Within PET-MAD-S 1.6+D3(BJ) (machine-learned potential), Co2GeSi in P21 (+2.4% uniaxial strain along [001], other dimensions held) is found to have a lowest optical phonon frequency at Γ (imaginary shown as negative) of 116.7 cm^-1.
cubic ordered Al0.75Ga0.25As in P-43m, no. 215 (-2.25% biaxial strain in the (111) plane, other dimensions held) was studied in PBEsol, where its energy relative to the unstrained structure equals 13.76 meV/atom and its ⟨σ∥⟩ (tension positive) equals -4.423 GPa.
tetragonal TmCo2As2 in P4/nmm, no. 129 was studied in PBE, where its enthalpy of formation equals -0.69 eV/atom.
trigonal InGa3Te2Se2 in P3m1, no. 156 (-1.5% biaxial strain in the (0001) plane) was studied in PBEsol+D3(BJ) (remark: doubtful: the gap is so narrow that the bands may be crossed or inverted), where its calculated band gap equals 0.02 eV.
Within PBE, Si8GeCSn6 in Cm is found to have a unit-cell parameter a of 14.24 angstrom, a cell length b of 8.237 angstrom, a unit cell dimension c of 8.037 angstrom, a ρ of 4.351 g/cm^3, a mean nearest-neighbour distance of 2.366 angstrom and a conventional unit-cell parameter β of 124.2 degrees.
Within PET-OMat-S (machine-learned potential), D022 titanium trialuminide (-2.4% uniaxial strain along [110]) is found to have a lowest optical phonon frequency at Γ (imaginary shown as negative) of 202.4 cm^-1.
Within PET-OMAD-S (machine-learned potential), orthorhombic AuAg2Sb2 in Aea2, no. 41 is found to have a volume per atom of 21.9 A^3/atom.
hexagonal Zn2Ga2O5 in P6_3/mmc, no. 194 (on the lattice of Zn2In2O5) was studied in HSE06@PBE, where its calculated band gap equals 2.18 eV.
Within rev-vdW-DF2, rhombohedral AuFeOS in R3m, no. 160 (-1.2% biaxial strain in the (0001) plane) (remark: doubtful: the average over energy may be far from the value at the Fermi level itself, and can even change the other way) is found to have an electronic DOS in a window of about ±0.2 eV centered on the Fermi energy of 0.437 states/eV per atom, an average vF of 2.762 10⁵ m/s and a spin polarization P close to the Fermi level of -24.48 %.
Within PBE, rhombohedral Hf3Ti4N7 in R-3m, no. 166 (+0.8% biaxial strain in the (0001) plane) is found to have a unit-cell parameter a of 3.127 angstrom, a unit cell dimension c of 52.67 angstrom, a ρ of 9.215 g/cm^3, a mean nearest-neighbour distance of 2.191 angstrom, a smallest first-neighbour distance of titanium of 2.154 angstrom and a maximum distance from Ti to its first-shell neighbors of 2.190 angstrom.
Within PBEsol, rhombohedral Au6CdZrSe6 in R3, no. 146 (at 2 GPa) is found to have a harmonic mean of the directional hole effective masses of 0.545 m0.
trigonal NbMoCN in P3m1, no. 156 (+2.4% biaxial strain in the (0001) plane, other dimensions held) was studied in WC, where its electronic DOS in a window of about ±0.2 eV centered on the Fermi energy equals 0.385 states/eV per atom.
tetragonal MoZrN2 in P4/mmm, no. 123 was studied in PBE, where its electronic DOS in a window of about ±0.2 eV centered on the Fermi energy equals 0.666 states/eV per atom and its average vF equals 4.980 10⁵ m/s.
Within rVV10, cubic calcium hexaboride in Pm-3m, no. 221 (+1.6% biaxial strain in the (110) plane) is found to have an energy relative to the unstrained structure of 4.580 meV/atom and a ⟨σ∥⟩ (tension positive) of 4.399 GPa.
Within r2SCAN, trigonal TiSeS in P-3m1, no. 164 (+1.6% uniaxial strain along [11-20]) is found to have an electronic DOS in a window of about ±0.2 eV centered on the Fermi energy of 0.206 states/eV per atom.
Sb4AlGaN3P3 in P3m1 was studied in PET-OMat-S (machine-learned potential) (remark: without LO-TO splitting), where its maximum zone-center phonon frequency (no LO-TO splitting) equals 721 cm^-1.
β-tin germanium in I4_1/amd, no. 141 was studied in GFN1-xTB (tight binding), where its bulk elastic modulus equals 102 GPa. Experiment gives Ge (diamond structure, Fd-3m) a bulk modulus of 77 GPa (single crystal).
rhombohedral TiCu in R-3m, no. 166 was studied in PBEsol, where its lowest optical phonon frequency at Γ (imaginary shown as negative) equals 112.8 cm^-1.
AlB2N2P in P3m1 was studied in PET-OMAD-S (machine-learned potential), where its lowest optical phonon frequency at Γ (imaginary shown as negative) equals 204.1 cm^-1.
rhombohedral InGaO3 in R3c, no. 161 (R3 order with 100% unlike pairs) was studied in SevenNet-l3i5+D3(BJ) (machine-learned potential), where its relative energy E_rel (reference: R-3 ordering) equals 2.037 meV/atom.
Within PET-OMAD-S (machine-learned potential), LiPt6Mg in P4/mmm is found to have a bulk elastic modulus of 179 GPa.
Within r²SCAN+D3(BJ), wurtzite CdTe in P63mc is found to have a calculated band gap of 1.27 eV. Experiment gives CdTe (wurtzite, P63mc) a band gap of 1.53 eV (nanostructure, micro-photoluminescence).
Within WC, GaNi2Al in Fm-3m is found to have a volume per atom of 11.9 A^3/atom.
tetragonal GePb3 in P-4m2, no. 115 (at 3 GPa) was studied in PBE, where its unit-cell parameter a equals 4.620 angstrom, its unit cell dimension c equals 6.645 angstrom, its ρ equals 8.127 g/cm^3, its mean nearest-neighbour distance equals 2.802 angstrom, its smallest first-neighbour distance of germanium equals 2.756 angstrom and its maximum distance from Ge to its first-shell neighbors equals 2.756 angstrom.